C6H8KNO4 (C2/c): theory against experiment

### Volume
| source | value | notes |
|---|---|---|
| r2SCAN+rVV10 | 9.91 Å³/atom | calculated |
| measured | 10.35 Å³/atom | 100 K, diffraction |